Task: estimate the DFT (PBEsol) result for rhombohedral Cd$_{4}$Zn$_{3}$S$_{7}$ (space group R3m, no. 160) (remark: without LO-TO splitting).
Answer: highest Γ-point phonon frequency 335 cm⁻¹

Task: estimate the r2SCAN meta-GGA result for tetragonal WPd$_{2}$Ag (space group P4/mmm, no. 123) (remark: without LO-TO splitting).
Answer: highest Γ-point phonon frequency 209 cm⁻¹

Measurements on HfO2 (monoclinic, P21/c) find a highest zone-centre phonon of 774 cm⁻¹ (highest Raman-active mode, Raman spectroscopy).
Q: What does PET-OMAD-S (machine-learned potential) give for monoclinic HfO$_{2}$ (space group C2/m, no. 12) (remark: without LO-TO splitting)?
A: The highest Γ-point phonon frequency is 830 cm⁻¹.

Task: estimate the HISS result for orthorhombic TaNbAs$_{2}$O$_{10}$ (space group Amm2, no. 38) (remark: without LO-TO splitting).
Answer: highest Γ-point phonon frequency 1074 cm⁻¹

Q: What does DFT (PBEsol) give for Pd5ZnSe (space group P4/mmm) (remark: without LO-TO splitting)?
A: The highest Γ-point phonon frequency is 231 cm⁻¹.

Task: estimate the rVV10 result for monoclinic HfZrS$_{3}$Se (space group Pm, no. 6) (+1% axial strain in the [001] direction) (remark: without LO-TO splitting).
Answer: highest Γ-point phonon frequency 303 cm⁻¹

Task: estimate the r2SCAN meta-GGA result for Ba3P2O2Se6 (space group P-3m1) (+0.75% biaxial strain in the (0001) plane) (remark: without LO-TO splitting).
Answer: highest Γ-point phonon frequency 1084 cm⁻¹

Task: estimate the r2SCAN meta-GGA result for orthorhombic CuInSSe (space group I2$_{1}$2$_{1}$2$_{1}$, no. 24) (uniaxial [001] strain of -2.25%, laterally clamped) (remark: without LO-TO splitting).
Answer: highest Γ-point phonon frequency 309 cm⁻¹

Task: estimate the DFT (PBEsol) result for hexagonal TiCuGe (space group P$\bar{6}$2m, no. 189) (remark: without LO-TO splitting).
Answer: highest Γ-point phonon frequency 302 cm⁻¹

Q: What does r2SCAN+D3(BJ) give for Ba4Hf3O10 (space group I4/mmm) (at 2 GPa) (remark: without LO-TO splitting)?
A: The highest Γ-point phonon frequency is 732 cm⁻¹.

Measurements on unstrained PtO2 (α, P-3m1) find a highest zone-centre phonon of 560 cm⁻¹ (Eg, highest of Raman-active modes only, Raman scattering).
Q: What does DFT (PBEsol) give for beta-PtO$_{2}$ (space group Pnnm, no. 58) (uniaxial [001] strain of -4.5%, laterally clamped) (remark: without LO-TO splitting)?
A: The highest Γ-point phonon frequency is 739 cm⁻¹.

Q: What does r2SCAN meta-GGA give for tetragonal SnTe$_{3}$ (space group P4/mmm, no. 123) (remark: without LO-TO splitting)?
A: The highest Γ-point phonon frequency is 143 cm⁻¹.

Q: What does GFN1-xTB (tight binding) give for monoclinic TiNbSe$_{4}$ (space group P2/m, no. 10) (under biaxial strain of +2% in the (001) plane) (remark: doubtful: it relaxed to a cell whose proportions differ from the given one's by over 8%; without LO-TO splitting)?
A: The highest Γ-point phonon frequency is 275 cm⁻¹.

Q: What does PET-OMAD-S (machine-learned potential) give for orthorhombic Mg$_{4}$YSc$_{3}$Ir$_{2}$ (space group Amm2, no. 38) (under biaxial strain of -0.75% in the (010) plane) (remark: without LO-TO splitting)?
A: The highest Γ-point phonon frequency is 261 cm⁻¹.

Q: What does LDA+U give for CsNaHgS2 (space group I-4m2) (remark: without LO-TO splitting)?
A: The highest Γ-point phonon frequency is 286 cm⁻¹.

Q: What does DFT (PBEsol) give for Cd3HgS2Se2 (space group R3m) (+2.25% shear strain between [0001] and [11-20]) (remark: without LO-TO splitting)?
A: The highest Γ-point phonon frequency is 277 cm⁻¹.

Q: What does DFT (PBEsol) give for In2GaAl2As5 (space group I-4m2) (remark: without LO-TO splitting)?
A: The highest Γ-point phonon frequency is 364 cm⁻¹.

Task: estimate the PET-MAD-S 1.6 (machine-learned potential) result for monoclinic Ba$_{2}$LaNbO$_{6}$ (space group C2/m, no. 12) (-1% axial strain in the [100] direction) (remark: without LO-TO splitting).
Answer: highest Γ-point phonon frequency 749 cm⁻¹

Q: What does PET-MAD-S 1.6 (machine-learned potential) give for rhombohedral GeSi$_{9}$ (space group R3m, no. 160) (remark: without LO-TO splitting)?
A: The highest Γ-point phonon frequency is 507 cm⁻¹.

Task: estimate the HSE06 hybrid DFT result for SrNi2Sb2 (space group P-3m1) (remark: without LO-TO splitting).
Answer: highest Γ-point phonon frequency 224 cm⁻¹

In experiments on unstrained CN (Pbca), the highest zone-centre phonon is 2340 cm⁻¹ (20 K, Raman spectroscopy).
Q: What does HSE06 hybrid DFT give for orthorhombic CN (space group Pnnm, no. 58) (+1% axial strain in the [010] direction) (remark: without LO-TO splitting)?
A: The highest Γ-point phonon frequency is 1398 cm⁻¹.

Task: estimate the HSEsol result for orthorhombic MnCo (space group Pmma, no. 51) (under biaxial strain of -0.5% in the (001) plane) (remark: without LO-TO splitting).
Answer: highest Γ-point phonon frequency 345 cm⁻¹

Q: What does PET-OMat-S (machine-learned potential) give for tetragonal Y$_{3}$Ru$_{2}$Zn (space group P4/mmm, no. 123) (remark: without LO-TO splitting)?
A: The highest Γ-point phonon frequency is 194 cm⁻¹.

Q: What does r2SCAN meta-GGA give for orthorhombic Ga$_{4}$PAsSb$_{2}$ (space group Pmm2, no. 25) (uniaxial [010] strain of +1.5%, laterally clamped) (remark: without LO-TO splitting)?
A: The highest Γ-point phonon frequency is 322 cm⁻¹.

Q: What does DFT (PBEsol) give for hexagonal Ti$_{4}$N$_{2}$PSe (space group P$\bar{6}$m2, no. 187) (remark: without LO-TO splitting)?
A: The highest Γ-point phonon frequency is 569 cm⁻¹.

Q: What does DFT (PBEsol) give for tetragonal ScRhCu$_{2}$ (space group P4/mmm, no. 123) (remark: without LO-TO splitting)?
A: The highest Γ-point phonon frequency is 264 cm⁻¹.

Q: What does DFT (PBEsol) give for trigonal KLiCdSe$_{2}$ (space group P3m1, no. 156) (remark: without LO-TO splitting)?
A: The highest Γ-point phonon frequency is 315 cm⁻¹.

Task: estimate the r2SCAN meta-GGA result for pyrochlore-type Sc$_{2}$Si$_{2}$O$_{7}$ (at p = 2 GPa) (remark: without LO-TO splitting).
Answer: highest Γ-point phonon frequency 888 cm⁻¹

Task: estimate the r2SCAN meta-GGA result for rhombohedral RbCeS$_{2}$ (space group R$\bar{3}$m, no. 166) (+1.2% axial strain in the [1$\bar{1}$00] direction) (remark: without LO-TO splitting).
Answer: highest Γ-point phonon frequency 244 cm⁻¹

Q: What does r2SCAN meta-GGA give for Ruddlesden-Popper Ba$_{2}$SnO$_{4}$ (under biaxial strain of -0.8% in the (001) plane) (remark: without LO-TO splitting)?
A: The highest Γ-point phonon frequency is 635 cm⁻¹.

Q: What does DFT (PBEsol) give for tetragonal SiGeO$_{4}$ (space group I4$_{1}$md, no. 109) (remark: without LO-TO splitting)?
A: The highest Γ-point phonon frequency is 878 cm⁻¹.

In experiments on CIN (R3m) at ambient pressure, the highest zone-centre phonon is 2172 cm⁻¹ (78 K, Raman).
Q: What does DFT-LDA give for CIN (space group R3m) (at 4 GPa) (remark: without LO-TO splitting)?
A: The highest Γ-point phonon frequency is 2200 cm⁻¹.